{"formula": "monoclinic Zn2SrBaN2F2", "sg": "P21/m, no. 11", "case": "2/2 SL", "xc": "DFT (PBE)", "mean interatomic distance between barium and its 4 nearest neighbouring atoms [angstrom]": 2.602, "mean interatomic distance between strontium and its 4 nearest neighbouring atoms [angstrom]": 2.427}
{"formula": "tetragonal BiCuNiMn2Sb", "sg": "P-4m2, no. 115", "case": "2/2 SL", "xc": "SevenNet-0 (machine-learned potential)", "bulk elastic modulus [GPa]": 89}
{"formula": "triclinic SnHf2SiO8", "sg": "P-1, no. 2", "case": "1/1 SL", "xc": "SevenNet-l3i5+D3(BJ) (machine-learned potential)", "ΔHf [eV atom⁻¹]": -2.82}
{"formula": "MoSSe", "case": "freestanding sheet, two monolayers in the same orientation, selenium above molybdenum", "xc": "PBE+D3(BJ)", "remark": "doubtful", "E_vac − E_VBM [eV]": 5.82}
{"formula": "trigonal Nb5TaC3N3", "sg": "P31m, no. 157", "case": "1/1 SL", "xc": "SevenNet-0 (machine-learned potential)", "cell volume per atom [Å^3/atom]": 11.2}
{"formula": "tetragonal PtPdSr", "sg": "P-4m2, no. 115", "case": "2/2 SL", "xc": "DFT (PBE)", "ΔHf [eV atom⁻¹]": -0.74}
{"formula": "trigonal TiNbN2", "sg": "P-3m1, no. 164", "xc": "MACE-MPA-0 (machine-learned potential)", "elastic stiffness c44 [GPa]": 125.7, "ω_max(Γ) of the simulation cell [cm-1]": 518.8, "Voigt-Reuss-Hill Poisson ratio ν_VRH": 0.294, "vL (polycrystal) [km s⁻¹]": 8.980, "aggregate shear-wave velocity VS [km s⁻¹]": 4.853, "Debye temperature from elastic wave velocities [K]": 738.9}
{"formula": "hexagonal NbSiC2", "sg": "P63mc, no. 186", "xc": "DFT (PBEsol)", "D(E) averaged from about 0.4 eV below to about 0.4 eV above EF [states/eV per atom]": 0.397}
{"formula": "SnSe2", "case": "freestanding sheet, 2L, θ = 0°, Se aligned over a deeper Se atom", "xc": "HSE06@PBE", "theoretical direct gap Eg,dir [eV]": 1.663}
{"formula": "rhombohedral AlBiO3", "measured": "density 8.201 g/cm³ (perovskite, from unit-cell volume), a = 5.375, c = 13.391 Å (powder)", "xc": "DFT (PBE)", "density ρ [g/cm3]": 8.255, "average distance from each atom to its closest neighbor [angstrom]": 1.985, "a [angstrom]": 5.421, "unit-cell edge length c [angstrom]": 13.46, "mean interatomic distance between aluminum and its 6 nearest neighbouring atoms [angstrom]": 1.947}
{"formula": "Zn2SnSiO6", "sg": "R3", "xc": "DFT (PBEsol)", "ΔHf [eV atom⁻¹]": -1.89}
{"formula": "monoclinic GaInAsP", "sg": "Pm, no. 6", "case": "2/2 SL", "xc": "DFT (PBEsol)", "density ρ [g/cm3]": 5.036, "average distance from each atom to its closest neighbor [angstrom]": 2.462, "a [angstrom]": 8.142, "lattice parameter b [angstrom]": 4.074, "unit-cell edge length c [angstrom]": 17.32, "conventional unit-cell parameter β [°]": 90.00}
{"formula": "BaEuCoAgAs2", "sg": "Pmm2", "case": "1 + 1 superlattice", "xc": "MACE-MPA-0 (machine-learned potential)", "cell volume per atom [Å^3/atom]": 24.8}
{"formula": "BaPbTi2O6", "sg": "Pmc21", "case": "2 + 2 superlattice", "xc": "PET-OMat-S (machine-learned potential)", "cell volume per atom [Å^3/atom]": 13.3}
{"formula": "CrPCl", "case": "sheet, two layers, turned 180°, P over Cl", "xc": "rev-vdW-DF2", "net magnetic moment μ [Bohr magnetons per atom]": 0.67}
{"formula": "MoS2", "case": "freestanding sheet, bilayer, parallel stacking, S over S", "xc": "r2SCAN+rVV10", "EA [eV]": 4.23}